[r²SCAN] Al2SiO4(OH)2 (space group Pnma): heat of formation = -2.6 eV atom⁻¹
[r2SCAN0] L12 NbRh3: shear modulus (isotropic average) = 183 GPa, Young's modulus of a randomly oriented polycrystal = 457 GPa, isotropic Poisson ratio ν = 0.249, second-order elastic constant C11 = 501 GPa, second-order elastic constant C12 = 205 GPa, second-order elastic constant C13 = 205 GPa
[revPBE] Ba6SbB3S12 (space group P21/c) (remark: it relaxed far from the starting structure): heat of formation = -1.4 eV atom⁻¹
[r²SCAN] rubidium indium sulfide (RbInS2) (space group C2/c): unit-cell parameter a = 11.177 Å, b-axis length = 11.177 Å, unit-cell parameter c = 15.716 Å, β angle = 100.31 ° [measured: a = 11.065, b = 11.064, c = 15.58 Å (single crystal, 153 K, single-crystal X-ray diffraction, on the paper's own axes)]
[DFT-LDA] rock salt CeS: heat of formation = -2.1 eV atom⁻¹ [measured: formation enthalpy -456.5 kJ/mol (cubic, 298 K)]
[B3LYP] pyrochlore Y2Ti2O7, on the r2SCAN structure: theoretical band gap = 4.8 eV
[r2SCAN0] Bi4Si3O12 (space group I-43d) (remark: of the electrons alone, at long wavelengths): real part of the refractive index = 1.89, optical anisotropy Δn = 0.000 [measured: refractive index 2.05 (at 589 nm)]
[r2SCAN+D4] bismuth manganese telluride (Bi2MnTe4) (space group R-3m): unit-cell parameter a = 4.317 Å, unit-cell parameter c = 41.935 Å [measured: a = 4.334, c = 40.931 Å (room-temperature powder XRD)]
[BEEF-vdW] iridium silicide (IrSi3) (space group P63mc): heat of formation = 0.1 eV atom⁻¹
[GGA-PBE] Pr2Te4O11 (space group C2/c): unit-cell parameter a = 12.847 Å, b-axis length = 5.333 Å, unit-cell parameter c = 16.762 Å, β angle = 104.31 °
[r2SCAN+rVV10] strontium aluminum niobium oxide (Sr2AlNbO6) (space group Fm-3m): heat of formation = -3.4 eV atom⁻¹
[vdW-DF-cx] tetragonal RbH2PO4: unit-cell parameter a = 7.580 Å, unit-cell parameter c = 7.253 Å [measured: a = 7.607, c = 7.299 Å (paraelectric tetragonal, 298 K, neutron diffraction)]